Task: estimate the DFT (r2SCAN) result for Ni6AuZn5 (space group P2/m).
Answer: cell length a 4.230 angstrom, cell parameter along the b axis 5.458 angstrom, cell parameter along the c axis 6.321 angstrom, crystallographic density Dx 10.10 g/cm3, mean NN distance 2.467 angstrom and angle β between the conventional lattice vectors a and c 99.14 deg

Q: What does hybrid DFT (HSE06) give for the (110) surface of KTaN2 (space group I-42d) (4.1 Å film)?
A: The VBM depth below vacuum is 4.17 eV.

Task: estimate the HISS result for Ba8Au2AgP (space group P2/m).
Answer: mean density of states in a window of roughly ±0.4 eV centred on EF 0.666 states/eV per atom

Q: What does rVV10 give for Hf3ZrTi2S4Se8 (space group P1)?
A: The average volume per atom is 23.9 Å³/atom.

Task: estimate the DFT (r2SCAN) result for a neutral V(Li) center (site 1 of 4) in Li4CuCl5 (space group R3m) (simulation box of 40 atoms) (remark: doubtful: the moment doesn't fit the electron count, so bands are partly filled on this k-mesh).
Answer: cell spin magnetic moment 0.781 Bohr magnetons and maximum local spin moment 0.169 Bohr magnetons

Task: estimate the hybrid DFT (HSE06) result for a thin (110)-oriented layer of MgScAu2 (roughly 9 Å in thickness, outermost Au sites occupied by Zn).
Answer: mean density of states in a window of roughly ±0.2 eV centred on EF 0.517 states/eV per atom

Q: What does hybrid DFT (HSE06) give for a thin (100)-oriented layer of K2CaBr4 (approximately 12 Å thick, indexed in the unit cell of the ordered structure)?
A: The VBM depth below vacuum is 6.84 eV.

Task: estimate the BLYP result for La2CoAlO6(11-20) surface (space group R-3) (t_film = 5.4 Å) (remark: doubtful).
Answer: VBM depth below vacuum 4.60 eV

Q: What does DFT (r2SCAN) give for Al substituting for Ga in GaB4P5 (space group R3m) (1 in 4)?
A: The cell length a is 3.319 angstrom, the cell parameter along the c axis is 41.51 angstrom, the average distance from the impurity site to the 4 nearest atoms is 2.238 angstrom and the lattice volume change on a per-atom basis is 0.059 %.

Task: estimate the MACE-MPA-0 (machine-learned potential) result for magnesium orthosilicate(001) surface (space group Fddd) (t_film = 8.1 Å).
Answer: surface formation energy 1.12 J m⁻²

Q: What does r²SCAN+D3(BJ) give for SnGeIn4Se8 (space group R3m)?
A: The mean density of states in a window of roughly ±0.4 eV centred on EF is 0.226 states/eV per atom.

Q: What does r²SCAN+SOC give for Y4CuIn (space group P2_1/m)?
A: The mean density of states in a window of roughly ±0.4 eV centred on EF is 0.868 states/eV per atom.

Task: estimate the hybrid DFT (HSE06) result for a Hf(Sc) center (6-fold site) in Sc2CoSiGe (space group C2/m) (substituted fraction x = 1/12).
Answer: mean density of states in a window of roughly ±0.4 eV centred on EF 0.411 states/eV per atom

Q: What does PET-OMat-S (machine-learned potential) give for Cu2GeSeTe2(100) surface (space group Imm2) (t_film = 8.5 Å)?
A: The surface formation energy is 0.29 J m⁻².

Q: What does optB86b-vdW give for an Ag(Ni) center (12-fold site) in TiNi5Si (space group P4/mmm) (substituted fraction x = 1/20)?
A: The mean density of states in a window of roughly ±0.4 eV centred on EF is 0.584 states/eV per atom.

Task: estimate the DFT (r2SCAN) result for a Sb(Se) center (site 2 of 7) in GeGa4Se7 (space group Pc) (substituted fraction x = 1/28).
Answer: cell spin magnetic moment 1 Bohr magnetons and maximum local spin moment 0.270 Bohr magnetons

Q: What does r²SCAN+D3(BJ)-ATM give for a neutral As vacancy (site 2 of 2) in Y4BiAs2Se (space group P2/m) (32-atom cell, from the pure elements)?
A: The E_form is 4.54 eV.

Q: What does DFT (r2SCAN) give for TiMo2SiC4(11-20) surface (space group P3m1) (t_film = 8.3 Å) (remark: doubtful: the gap is so narrow that the bands may be crossed or inverted)?
A: The calculated energy band gap is 0.13 eV.

Task: estimate the DFT-PBEsol result for V2MnPd8(100) surface (space group C2/m) (t_film = 13.2 Å) (remark: doubtful).
Answer: magnetization M 0.45 μ_B/atom

Task: estimate the DFT-PBEsol result for an Au(Ni) center in NiAs-type nickel polonide (substituted fraction x = 1/16).
Answer: mean density of states in a window of roughly ±0.4 eV centred on EF 0.626 states/eV per atom

Q: What does MEAM (force field) give for MnCoNi2(100) surface (space group I4/mmm) (t_film = 3.5 Å)?
A: The surface formation energy is 1.86 J m⁻².

Task: estimate the DFT (r2SCAN) result for TaPt(100) surface (space group Pmma) (t_film = 11.5 Å).
Answer: mean density of states in a window of roughly ±0.2 eV centred on EF 0.904 states/eV per atom

Q: What does DFT-PBEsol give for SrPdAuSi2(100) surface (space group I-4m2) (t_film = 8.7 Å)?
A: The E_vac − EF is 3.99 eV.

Q: What does DFT (r2SCAN) give for a 2D sheet of Ga3SeS2 (space group Cm) (2-layer slab) (remark: doubtful)?
A: The electron affinity χ is 3.52 eV.

Task: estimate the r²SCAN+SOC result for Li substituting for Au (8-fold site) in MgAu6 (space group P4/mmm) (1 in 24) (remark: doubtful: it includes the strain energy of another functional's geometry).
Answer: energy of substitution -0.85 eV

Q: What does vdW-DF-cx give for Au substituting for Ti in 1T-TiTe2 (space group P-3m1) (1 in 9) (remark: doubtful: it includes the strain energy of another functional's geometry)?
A: The energy of substitution is 3.05 eV.

Task: estimate the DFT (r2SCAN) result for nickel (space group R-3m).
Answer: mean density of states in a window of roughly ±0.4 eV centred on EF 1.191 states/eV per atom, degree of spin polarisation around EF -73.79 % and maximum local spin moment 0.778 Bohr magnetons
In the lab, Ni (Fm-3m) shows an ordered moment of 0.6 μB (for Ni, reduced to saturation at 0 K).

Q: What does DFT (r2SCAN) give for the (110) surface of TiAgAl2 (space group P4mm) (6.3 Å film)?
A: The mean density of states in a window of roughly ±0.2 eV centred on EF is 0.612 states/eV per atom.

Task: estimate the rev-vdW-DF2 result for a neutral As-on-In antisite (site 2 of 2) in In2AlAs3 (space group P63mc) (36-atom cell).
Answer: calculated largest energy gap near the Fermi level 0.227 eV and calculated E_LUMO − E_HOMO 0.227 eV

Task: estimate the DFT-PBEsol result for an In(Ti) center in Ti2GaN MAX phase (In doping level: 25%).
Answer: mean density of states in a window of roughly ±0.4 eV centred on EF 0.404 states/eV per atom

Task: estimate the DFT (r2SCAN) result for a neutral H(i) center in rubidium monoxide (space group R-3m) (simulation box of 24 atoms) (remark: doubtful: the moment doesn't fit the electron count, so bands are partly filled on this k-mesh).
Answer: cell spin magnetic moment 0.778 Bohr magnetons and maximum local spin moment 0.008 Bohr magnetons

Q: What does DFT-PBEsol give for a neutral V(Ti) center (11-fold site) in Ti2Si (space group P31m) (supercell of 27 atoms, under silicon-rich conditions)?
A: The E_form is 2.94 eV.